DFT results

compound	symmetry	system	functional	remark	result	observed
AlGa3In2N6	P3m1	(11-20) in-plane biaxial strain of -1.6%	DFT (PBE)	-	a-axis length 3.289 Å; cell length c 16.05 Å; mass density 5.988 g/cm3; mean NN distance 1.963 Å; shortest bond length from N to its first coordination sphere 1.881 Å; largest N–ligand distance in the first coordination shell 2.177 Å	-
anatase-type tin(IV) oxide	-	-	DFT (PBE)	-	volume 14.1 Å^3/atom	SnO2 (P42/mnm): volume 11.97 Å³/atom (diffraction)
BiSbSTe2	R3m	-	PET-OMat-S+D3(BJ) (machine-learned potential)	-	K_0 39 GPa	-
AsBiCd2S6	P-31m	-	DFT (PBE)	-	enthalpy of formation -0.20 eV atom⁻¹	-
silicon(IV) oxide (SiO2)	P6_222	-	WC	doubtful: it includes the strain energy of another functional's geometry	structural energy difference relative to the P212121 form 13.07 meV atom⁻¹	-
MoZrC2	P63mc	at 6 GPa	DFT (PBE)	-	calculated band gap 0.00 eV	-
delafossite copper indium oxide	R-3m	-	HSE03+SOC	-	calculated direct gap E_g,dir 2.343 eV	-
HfSiO4	I-4m2	-1.5% biaxial strain in the (001) plane	DFT-LDA	-	strain energy per atom 5.693 meV atom⁻¹; average of the two in-plane principal stresses (tension taken as positive) -5.452 GPa	-
Ag2PbTiO4	I-4m2	-	DFT (PBE)	-	mass density 7.732 g/cm3; mean NN distance 2.162 Å; a-axis length 4.482 Å; cell length c 11.44 Å; average of the 4 shortest interatomic distances from the Ag site 2.342 Å	-
zinc metaphosphate (ZnP2O6)	Cc	uniaxial strain ∥ [100]: +2%	DFT (PBEsol)	-	volume 13.6 Å^3/atom	unstrained ZnP2O6 (Cc): volume 13.17 Å³/atom (293 K, diffraction)
As2GaIn2N	Imm2	(010) in-plane biaxial strain of +0.8%	PET-OMat-S (machine-learned potential)	-	volume 22.6 Å^3/atom	-
rock-salt vanadium(IV) carbide	-	-	DFT (PBE)	without LO-TO splitting	highest optical phonon frequency at Γ 542 1/cm	-